First-principles data

[r²SCAN+rVV10] TcSc₂Lu in P4/mmm, #123: volume per atom = 21.9 Å³/atom
[r²SCAN+rVV10] MoO₃·2H₂O in C2/m, #12: volume per atom = 10.4 Å³/atom
[r²SCAN+rVV10] GePBr₇ in R3, #146: volume per atom = 34.4 Å³/atom
[r2SCAN meta-GGA] NaCoGe in P4/nmm, no spin: volume per atom = 17.6 Å³/atom
[r²SCAN+rVV10] SnKCsF₄ in Pnma, #62: volume per atom = 20.6 Å³/atom
[r²SCAN+rVV10] Ge₂Se₃ in P2₁, #4: volume per atom = 29.7 Å³/atom
[r²SCAN+rVV10] SiHBr in Pnma: volume per atom = 21.5 Å³/atom
[r2SCAN meta-GGA] SnCsCl₃ in R3c, #161: volume per atom = 35.4 Å³/atom; vs lab value: SnCsCl3 (Pm-3m): volume = 33.35 Å³/atom (diffraction)
[r2SCAN meta-GGA] PtCaH₆ in F4̄3m, #216: volume per atom = 11.2 Å³/atom
[r2SCAN meta-GGA] CuKS₂ in Cmcm, #63: volume per atom = 29.2 Å³/atom
[GGA-PBEsol] AlNaSiO₄ in I4̄, #82: volume per atom = 13.4 Å³/atom; vs lab value: AlNaSiO4 (P32): volume = 13.44 Å³/atom (300 K, diffraction)
[r2SCAN meta-GGA] Au₄Hf in I4/m, #87: volume per atom = 17.8 Å³/atom
[r2SCAN meta-GGA] ScZn₂NaS₄ in Pmn2₁, #31: volume per atom = 22.8 Å³/atom
[r2SCAN meta-GGA] CoB₂N₂ in P3m1, #156: volume per atom = 7.0 Å³/atom
[r2SCAN meta-GGA] CuBr in P4/nmm, #129: volume per atom = 22.8 Å³/atom; vs lab value: CuBr (F-43m): volume = 23.09 Å³/atom (diffraction)
[r2SCAN meta-GGA] Cu₂TaRb₅P₄ in P2₁/c, #14: volume per atom = 30.1 Å³/atom
[r2SCAN meta-GGA] Au4HgTl2 in R-3m: volume per atom = 22.7 Å³/atom
[r²SCAN+rVV10] Mo₄Zn₃S₈Cl₆ in P312, #149: volume per atom = 20.4 Å³/atom
[r²SCAN+rVV10] Cs2PtTe2 in Immm: volume per atom = 37.5 Å³/atom
[r²SCAN+rVV10] GeIr2Se2S in Pc: volume per atom = 17.7 Å³/atom
[r2SCAN meta-GGA] Zn₂Cd₃Hg₂Mg in Amm2, #38: volume per atom = 20.1 Å³/atom
[r2SCAN meta-GGA] Mn₃Sm₆Sb₄O₆ in Immm, #71: volume per atom = 21.0 Å³/atom
[PBE0] Zr3TiGe2O12 in C2: volume per atom = 10.5 Å³/atom
[r2SCAN meta-GGA] LaH2Se2Cl in P21/m: volume per atom = 21.6 Å³/atom